Calculated properties

ordered Sn$_{0.75}$Ge$_{0.25}$O$_{2}$ (space group P2/m, no. 10) was studied in r²SCAN+D3(BJ), where its theoretical minimum direct band gap equals 2.421 eV.
HfZrSi2O8 (space group I-4m2) (at 12 GPa) was studied in PBEsol, where its theoretical minimum direct band gap equals 5.465 eV.
Within PBE+D4, rock-salt LiCl (space group Fm-3m) (+1% biaxial strain in the (001) plane) is found to have a theoretical minimum direct band gap of 6.373 eV. When unstrained LiCl (Fm-3m) is measured, the band gap is 9.4 eV.
LiInPCl (space group R3m, no. 160) (at 8 GPa) was studied in HSE06, where its theoretical minimum direct band gap equals 2.030 eV.
Within HSE06, orthorhombic perovskite BaTiO$_{3}$ (under biaxial strain of -3% in the (001) plane) is found to have a theoretical minimum direct band gap of 4.200 eV. Measurements on unstrained BaTiO3 (tetragonal, P4mm) find a smallest direct gap of 3.13 eV (single crystal, 298 K, from k^2 extrapolation, optical absorption edge).
Ga$_{2}$AlSb$_{3}$ (space group I$\bar{4}$m2, no. 119) was studied in PBEsol, where its theoretical minimum direct band gap equals 0.379 eV.
chalcopyrite AgAlSe$_{2}$ was studied in r2SCAN, where its theoretical minimum direct band gap equals 1.777 eV. In experiments on it, the band gap is 2.55 eV.
Within HSE06, Cu2InAlO4 (space group P-3m1) (on the lattice of Cu2InGaO4) is found to have a theoretical minimum direct band gap of 3.030 eV.